Formula  Space group  System  experimental value  Theory  Remark  Result
wolframite-type gallium tantalate  -  +1% (010) biaxial strain  unstrained GaTaO4 (P2/c): band gap = 4.61 eV (powder, diffuse reflectance)  AM05  -  calculated band gap 3.3 eV
Cd₅Hg₂S₇  R3m, #160  -  -  Stillinger-Weber (force field)  without LO-TO splitting  top optical phonon 380 cm⁻¹
ZrHfSi  I4/mmm, #139  -  -  GGA-PBEsol  without LO-TO splitting  top optical phonon 338 cm⁻¹
Pb2Cd2SnSe5  P-1  at 2 GPa  -  GGA-PBEsol  doubtful: the gap is so narrow that the bands may be inverted  hole mass (harmonic mean over directions) 0.305 m_e
NaInPH  P6₃mc, #186  -  -  PET-MAD-S 1.6 (machine-learned potential)  without LO-TO splitting  top optical phonon 1496 cm⁻¹
Ag₂IrCl₆  R3̄, #148  -  -  rVV10  -  lowest optical phonon at the zone centre (negative if imaginary) 29.66 cm⁻¹
C16H6Cl2N4  P21/c  -  -  HSE06+D3(BJ)  -  calculated band gap 2.3 eV
CoPt₇  Fm3̄m, #225  -  -  HISS  doubtful  bulk modulus 263 GPa
Mn₂Fe₃Ge  P6₃/mmc, #194  -  -  HSE  -  density of states within about 0.4 eV of the Fermi level 0.488 states/eV per atom; spin polarisation near the Fermi level -40.66 %; largest spin moment on one atom 4.134 μB
L12 AuCu₃  -  sheared by +2.4% between the [001] and [110] axes  -  EAM (force field)  -  energy relative to the unstrained cell 1.826 meV/atom; shear stress 1.877 GPa
B₄AlP₃Sb₂  Imm2, #44  -  -  r²SCAN  -  volume 16 Å³ per atom
C₁₉H₁₄F₆N₂  P1̄, #2  under 0.5 GPa pressure  -  LDA  -  calculated smallest direct gap 1.558 eV
Cd₄HgZnTe₆  P3m1, #156  +3% strain along [0001], no Poisson relaxation  -  B3LYP  -  calculated band gap 1.2 eV
PtAs₂O₂  R3̄m, #166  -  -  r2SCAN+rVV10  -  energy of formation -0.2 eV per atom
CoPtV₂Si₄  Pm, #6  -  -  GGA-PBEsol  -  density of states within about 0.2 eV of the Fermi level 0.496 states/eV per atom; spin polarisation near the Fermi level 5.46 %; largest spin moment on one atom 0.266 μB
Mn2IrCo2PdGa2  Pmmm  -  -  BEEF-vdW  -  net moment 1.1 μB per atom
Na₂O₈IBr  I4̄m2, #119  -  -  MACE-MPA-0+D3(BJ) (machine-learned potential)  doubtful: it relaxed to a cell whose proportions differ from the given one's by over 8%  energy of formation -0.7 eV per atom
YbCo2Ga2  I4/mmm  -2% biaxial strain in the (001) plane  -  MACE-MPA-0 (machine-learned potential)  -  energy relative to the unstrained cell 4.602 meV/atom; mean in-plane stress, positive in tension -2.215 GPa
Zr3Co2Cu3  P-62m  -2.25% uniaxial strain along [0001]  -  r²SCAN  -  mean transverse strain 0.892 %
HfZr3O8  P1  +1.5% biaxial strain in the (001) plane, other dimensions held  -  GGA-PBEsol  -  hole mass (harmonic mean over directions) 1.819 m_e; energy relative to the unstrained cell 7.457 meV/atom; mean in-plane stress, positive in tension 7.497 GPa
Y₄Sn₃Si₅  C2, #5  -  -  r²SCAN  -  energy of formation -0.4 eV per atom
GePBr  P6₃mc, #186  -  -  r²SCAN  -  calculated smallest direct gap 1.155 eV
BaSrAu3  Amm2  at 2 GPa  -  r²SCAN  -  lattice constant a 4.666 Å; lattice constant b 4.118 Å; lattice constant c 29.05 Å; density 9.709 g/cm³; mean distance to the nearest neighbour 2.987 Å; shortest distance from Au to its first shell of neighbours 2.694 Å
Pd₃Si₄  C2/m, #12  -1% (001) biaxial strain  -  GGA-PBEsol  -  density of states within about 0.2 eV of the Fermi level 0.320 states/eV per atom; mean in-plane stress, positive in tension -1.676 GPa